Calculations on cubic RbCdScF6 (space group #216) with r²SCAN yield a V/N of 17.0 Å3/atom.
With r²SCAN+rVV10, we obtain for La6NiI10 (space group P-1) a V/N of 41.2 Å3/atom.
Calculations on tetragonal LaVGe (space group #129) with r²SCAN yield a V/N of 23.6 Å3/atom.
Calculations on cubic NaLuAg6O8 (space group #200) with r²SCAN yield a V/N of 13.3 Å3/atom.
In experiments on LiCl (Fm-3m), the volume is 17.00 Å³/atom (diffraction). With r²SCAN, we obtain for rock salt lithium chloride (space group #225) a V/N of 16.7 Å3/atom.
With r²SCAN+rVV10, we obtain for CsCaBi (space group P4/nmm) a V/N of 44.4 Å3/atom.
Experimentally, VO (Fm-3m) has a volume of 8.57 Å³/atom (diffraction). With r²SCAN, we obtain for orthorhombic vanadium(II) oxide (VO) (space group #63) a V/N of 9.7 Å3/atom.
Calculations on TlMgGaO4 (space group R3m) with r²SCAN yield a V/N of 12.2 Å3/atom.
With r²SCAN+U, we obtain for monoclinic KCr2F6 (space group #15) a V/N of 15.5 Å3/atom.
With r²SCAN, we obtain for tetragonal LaAu2Sn2 (space group #129) a V/N of 24.5 Å3/atom.
Calculations on triclinic RbLuSn2Se6 (space group #1) with r²SCAN+rVV10 yield a V/N of 31.5 Å3/atom.
With r²SCAN, we obtain for rhombohedral caesium hexachloroantimonate (CsSbCl6) (space group #166) a V/N of 32.1 Å3/atom.